{"formula": "NbMoN2", "sg": "P-6m2", "xc": "SevenNet-0 (machine-learned potential)", "mean atomic volume [A^3/atom]": 10.8}
{"formula": "B2 RhY", "case": "at a pressure of 8 GPa", "expt.": "RhY (Pm-3m) at ambient pressure: volume = 19.77 Å³/atom (diffraction)", "xc": "r2SCAN meta-GGA", "mean atomic volume [A^3/atom]": 18.8}
{"formula": "C2HgTi2", "sg": "P4mm", "case": "uniaxial strain ∥ [110]: +0.75%", "xc": "GGA-PBE", "mean atomic volume [A^3/atom]": 17.3}
{"formula": "Ta2TiW3", "sg": "P2/m", "case": "(100) plane strained biaxially by +1.2%", "xc": "EAM (force field)", "mean atomic volume [A^3/atom]": 17.0}
{"formula": "Hf2Ta3C5", "sg": "R-3m", "case": "+1% uniaxial strain along [1-100]", "xc": "GGA-PBEsol", "mean atomic volume [A^3/atom]": 11.5}
{"formula": "cubic Laves phase Au2Na", "case": "(001) plane strained biaxially by -1%", "expt.": "unstrained Au2Na (Fd-3m): volume = 20.16 Å³/atom (diffraction)", "xc": "PET-MAD-S 1.6 (machine-learned potential)", "mean atomic volume [A^3/atom]": 20.1}
{"formula": "LaNO2Ti", "sg": "Pmma", "xc": "GGA-PBEsol", "mean atomic volume [A^3/atom]": 12.1}
{"formula": "Nb2S5", "sg": "Pmmn", "case": "at a pressure of 4 GPa", "xc": "PET-OMat-S (machine-learned potential)", "mean atomic volume [A^3/atom]": 24.8}
{"formula": "Mn2O8PbSb3", "sg": "Ama2", "xc": "PBE+U", "mean atomic volume [A^3/atom]": 16.9}
{"formula": "As4Gd3IrNa3", "sg": "P63mc", "xc": "PBE+U", "mean atomic volume [A^3/atom]": 24.0}
{"formula": "Pb4Se7Sn3", "sg": "R3m", "xc": "DFT-LDA", "mean atomic volume [A^3/atom]": 26.7}
{"formula": "Zr3Ag", "sg": "Pm-3m", "case": "-0.5% biaxial strain in the (001) plane", "expt.": "unstrained Zr3Ag (P4/mmm): volume = 20.78 Å³/atom (diffraction)", "xc": "AM05", "mean atomic volume [A^3/atom]": 20.6}
{"formula": "BaBiFeSe6Sr", "sg": "F-43m", "xc": "MACE-MPA-0 (machine-learned potential)", "mean atomic volume [A^3/atom]": 28.9}
{"formula": "Fe5MnSe6", "sg": "P-3m1", "case": "(0001) plane strained biaxially by +1.2%", "xc": "DFT-LDA", "mean atomic volume [A^3/atom]": 13.8}
{"formula": "RuPd2NiSi4", "sg": "Pm", "xc": "GGA-PBE", "mean atomic volume [A^3/atom]": 14.0}
{"formula": "AgBr2K", "sg": "P-3m1", "case": "at a pressure of 3 GPa", "xc": "r2SCAN meta-GGA", "mean atomic volume [A^3/atom]": 26.9}